Calculated properties

t-selenium, -4.5% strain along [1-100], no Poisson relaxation; PBE+D3(BJ); mean nearest-neighbour distance: 2.449 Å; d_min(Se–first shell): 2.449 Å; longest Se–X distance (X = first-shell neighbor): 2.460 Å
Li6SbBi (#166), (0001) biaxial strain, ε∥ = +1%, ε⊥ = 0; PET-OMAD-S+D3(BJ) (machine-learned potential); E_strain: 1.060 meV per atom; mean biaxial stress (tension positive): 1.009 GPa
HgMgS2 (#156); DFT-r2SCAN; harmonic average of the effective mass of holes over crystal directions: 0.355 mₑ
VCo2NiSi2 (#11), +0.5% [001] uniaxial strain; DFT-PBEsol; average volume per atom: 11.2 Å3/atom
Sn3Ge (C2/c), -2.4% biaxial strain in the (001) plane; DFT-PBEsol; DOS within ~0.2 eV of EF: 0.497 states/eV per atom; mean biaxial stress (tension positive): -2.227 GPa
Si3C2Ge (P63mc); DFT-PBEsol; unit-cell parameter a: 3.214 Å; unit-cell edge length c: 17.32 Å; theoretical density: 3.878 g/cm^3; mean nearest-neighbour distance: 1.971 Å
Mg3Zn2O5 (#139), at 20 GPa; vdW-DF-cx; conduction-band effective mass: 0.35 mₑ
bismuth telluride (#166); GFN1-xTB (tight binding); average volume per atom: 30.3 Å3/atom [lab value: volume 33.95 Å³/atom (diffraction)]
Li2BaTa2O7 (I4/mmm), +1.5% uniaxial strain along [110]; PET-OMat-S (machine-learned potential); average volume per atom: 12.5 Å3/atom
Ag2Cu2Al (#160); BLYP (remark: doubtful: the k-mesh, or the interpolation on it, may be too coarse); DOS within ~0.2 eV of EF: 0.281 states/eV per atom
NaMgLaMoO6 (F-43m); revTPSS; computed Eg^dir: 1.981 eV
TiSO5 (#62), (100) biaxial strain, ε∥ = +1.6%, ε⊥ = 0; DFT-PBE; E_strain: 3.666 meV per atom; mean biaxial stress (tension positive): 2.996 GPa
tetragonal barium peroxide (#139); vdW-DF-cx; harmonic average of the effective mass of holes over crystal directions: 2.974 mₑ
BiSbS3 (C2); DFT-PBE; ΔEf: -0.24 eV atom⁻¹
gallium nitride, -1% (0001) biaxial strain; DFT-PBEsol; unit-cell parameter a: 3.150 Å; unit-cell edge length c: 5.208 Å; theoretical density: 6.215 g/cm^3; mean nearest-neighbour distance: 1.933 Å; d_min(Ga–first shell): 1.933 Å; longest Ga–X distance (X = first-shell neighbor): 1.948 Å [lab value: unstrained GaN (P63mc): a = 3.189, c = 5.185 Å (300 K), density 6.1 g/cm³ (298 K)]
ScPb2BiO6 (Amm2); DFT-PBEsol (remark: without LO-TO splitting); highest-frequency Γ mode without LO–TO splitting: 638 cm⁻¹
SrSnTi2O6 (#123), at 4 GPa; DFT-PBEsol; unit-cell parameter a: 3.865 Å; unit-cell edge length c: 7.738 Å; theoretical density: 5.717 g/cm^3; mean nearest-neighbour distance: 2.091 Å; mean bond length between the Ti site and its 6 nearest neighbours: 1.933 Å
Ca2VNi3O8 (#13); PBE+U; unit-cell parameter a: 5.929 Å; cell parameter along the b axis: 5.113 Å; unit-cell edge length c: 12.33 Å; conventional unit-cell parameter β: 117.5 deg
Mo2Se3Te (#156), (0001) biaxial strain, ε∥ = +1.6%, ε⊥ = 0; PBE+D3(BJ); E_strain: 6.411 meV per atom; mean biaxial stress (tension positive): 3.140 GPa
V4InC3 (#194), +4.5% (0001) biaxial strain; TPSS; DOS within ~0.4 eV of EF: 0.701 states/eV per atom
ReO3-type tungsten trioxide, -0.8% (110) biaxial strain; PET-OMat-S (machine-learned potential); average volume per atom: 14.2 Å3/atom [lab value: unstrained WO3 (P21/c): volume 13.24 Å³/atom (diffraction)]
CsCl-type IrAl, at 4 GPa; vdW-DF-C09; average volume per atom: 13.3 Å3/atom
fluorite-type PtSn2 (#225), -0.8% (001) biaxial strain; DFT-PBE; lowest optical-branch frequency at the BZ center (negative for an imaginary mode): 122.5 cm⁻¹
AgPd2Sn (F-43m); MACE-MPA-0 (machine-learned potential); average volume per atom: 17.4 Å3/atom
Zr3Ge3Si6N16 (#1); HSE06@PBE; computed Eg^dir: 4.199 eV
In4GaP3Sb2 (R3m), -1.5% biaxial strain in the (0001) plane; DFT-PBEsol; strain along the (0001) plane normal: 0.938 %
Sc2GaAlS6 (#8); SevenNet-l3i5+D3(BJ) (machine-learned potential); average volume per atom: 19.8 Å3/atom
germanium selenide, sheet, uniaxial strain of +2% in the sheet plane, transverse to the shortest primitive vector, no Poisson relaxation; DFT-HSE06; computed Eg^dir: 1.377 eV
thortveitite-type indium germanate, -1.2% [001] uniaxial strain; PBE+D3; conduction-band effective mass: 0.24 mₑ
Ni12HgAl3 (P4/mmm); DFT-PBE; average volume per atom: 11.8 Å3/atom
Ge4TeSe3 (R3m), at 2 GPa; PET-OMAD-S (machine-learned potential) (remark: without LO-TO splitting); highest-frequency Γ mode without LO–TO splitting: 153 cm⁻¹
CdZn2O3 (#8); HSE06@PBE; computed electronic band gap: 1.69 eV